DFT results

Compound & Symmetry & Case & Method & Remark & Result & observed \\
\hline
LaNbO$_{4}$(010) surface & Cmc2$_{1}$ & 14.6 Å film & HSE06 & - & calculated smallest direct gap 4.612 eV & bulk LaNbO4 (monoclinic fergusonite, C2/c): band gap 4.35 eV (powder, UV-vis diffuse reflectance) \\
MnCoNi$_{6}$ & C2/m & neutral Ni vacancy defect (next to 1 Co, 3 Mn and 8 Ni), 32-atom cell & HSE06 & - & density of states within about 0.4 eV of the Fermi level 0.276 states/eV per atom; spin polarisation near the Fermi level -21.96 %; largest spin moment on one atom 3.981 μB & - \\
Sr9Sn3O2 & P-3m1 & Bi substituting for Sn (site 2 of 2), 1 in 6 & r2SCAN & - & lattice constant a 7.387 Å; lattice constant c 9.065 Å; mean distance from the doped site to its 12 nearest neighbours 3.727 Å; change in volume per atom 0.121 % & - \\
CaScTaIr$_{2}$(100) surface & I-4m2 & 8.7 Å film & LDA & - & work function 3.73 eV & - \\
laitakarite (Bi$_{4}$Se$_{3}$) & - & O-on-Se substitution (3-fold site), 1 in 12 & LDA & doubtful: it includes the strain energy of another functional's geometry & substitution energy -1.03 eV & - \\
Ni3Al & Pmmn & (100) surface, 6.1 Å film & r2SCAN+rVV10 & - & surface energy 2.38 J/m² & - \\
CrMnPd$_{6}$ & P4/mmm & Fe-on-Cr substitution, 1 in 4 & N12 & - & density of states within about 0.4 eV of the Fermi level 1.151 states/eV per atom; spin polarisation near the Fermi level 23.10 %; net spin moment of the cell 30.37 μB; largest spin moment on one atom 3.815 μB & - \\
RhCu8 & I4/mmm & - & PBEsol & - & density of states within about 0.2 eV of the Fermi level 0.448 states/eV per atom & - \\
GeSSe & P21/c & sheet, 2 layers & HSE06+D3 & - & calculated smallest direct gap 3.235 eV & - \\
wolframite InTaO4 & P2/c & Pd substituting for Ta, 1 in 4 & PBEsol & - & net spin moment of the cell 1 μB; largest spin moment on one atom 0.246 μB & - \\
V$_{3}$MnGa$_{2}$C$_{2}$ & P3m1 & neutral C vacancy defect (next to 6 V), 32-atom cell & r2SCAN+rVV10 & doubtful & net spin moment of the cell 11.44 μB & - \\
LaTiSb$_{2}$ & P4/nmm & - & r2SCAN & - & volume 26.7 Å³ per atom & - \\
CaMg$_{2}$LaAg$_{4}$ & R-3m & neutral Ag vacancy defect (14-fold site), 32-atom cell & r2SCAN & - & density of states within about 0.4 eV of the Fermi level 0.557 states/eV per atom & - \\
La3Ni8Au & Cm & neutral La vacancy (next to 4 La and 12 Ni), 36-atom cell & PBEsol & - & density of states within about 0.4 eV of the Fermi level 0.866 states/eV per atom & - \\
MnNi5 & Cmmm & - & LDA & - & magnetic moment 0.94 μB per atom & - \\
BaOsTeO$_{6}$ & P312 & neutral interstitial Ne atom, 27-atom cell & HSE03 & doubtful & calculated widest gap near the Fermi level 0.988 eV & - \\
K$_{2}$B$_{2}$S$_{7}$ & P-1 & - & Hartree-Fock & - & calculated widest gap near the Fermi level 10.64 eV; calculated gap between filled and empty levels 10.64 eV & - \\
BeAl$_{2}$SiN$_{4}$ & I-42m & Hg-on-Al substitution, 1 in 16 & optB88-vdW & - & net spin moment of the cell 0.999 μB; largest spin moment on one atom 0.115 μB & - \\
SrMg$_{5}$Se$_{5}$S & Cm & - & SCAN+rVV10 & - & electron effective mass 0.40 electron masses & - \\
Fe2Nb2O7 & C2/m & (010) surface, 12.1 Å film & r2SCAN & - & electron affinity 4.11 eV & - \\
VNi14Ga & P4/mmm & Ag substituting for Ni (site 1 of 5), 1 in 28 & r2SCAN & doubtful & substitution energy 1.07 eV & - \\
alpha-Sn & Fd-3m & substitutional Ca, 1 in 32 & vdW-DF-cx & - & substitution energy 0.86 eV & - \\
CuTiGe(010) surface & Pnma & 3.8 Å film & r2SCAN+SOC & doubtful: it includes the strain energy of another functional's geometry & surface energy 1.68 J/m² & - \\
LaPdAuAg & R3m & neutral Au vacancy defect, 32-atom cell, from the pure elements & r2SCAN+SOC & doubtful: it includes the strain energy of another functional's geometry & formation energy 1.32 eV & - \\
Y3CuSiS7 & P63 & Sb substituting for S (site 2 of 3), 1 in 14 & HSE06 & - & calculated widest gap near the Fermi level 1.192 eV; calculated gap between filled and empty levels 0.627 eV; net spin moment of the cell 1 μB; largest spin moment on one atom 0.239 μB & - \\
AlB$_{2}$ & P6/mmm & Pd-on-Al substitution, 1 in 24 & PBEsol & doubtful & substitution energy 0.50 eV & - \\
Ca$_{4}$Cu & Pm-3m & - & r2SCAN & - & lattice constant a 5.702 Å & - \\
Zr2PtGa2 & P4/mbm & neutral H interstitial, 30-atom cell & r2SCAN & - & density of states within about 0.4 eV of the Fermi level 0.340 states/eV per atom & - \\
Pt$_{3}$Ni$_{4}$ & Immm & - & PBEsol & - & formation energy -0.08 eV per atom & - \\
Ni3Sn & P63/mmc & (10-10) surface, 9.1 Å film & r2SCAN+rVV10 & doubtful: it includes the strain energy of another functional's geometry & surface energy 1.76 J/m² & - \\
monoclinic WO3 & P21/c & Si substituting for W (site 2 of 2), 1 in 8 & GW (G₀W₀@r2SCAN) & - & calculated widest gap near the Fermi level 1.516 eV; calculated gap between filled and empty levels 1.516 eV & undoped WO3 (monoclinic, P21/c): band gap 2.8 eV \\
Pb$_{3}$CdS$_{2}$Se$_{2}$ & R-3m & - & r2SCAN+rVV10 & - & formation energy -0.69 eV per atom & - \\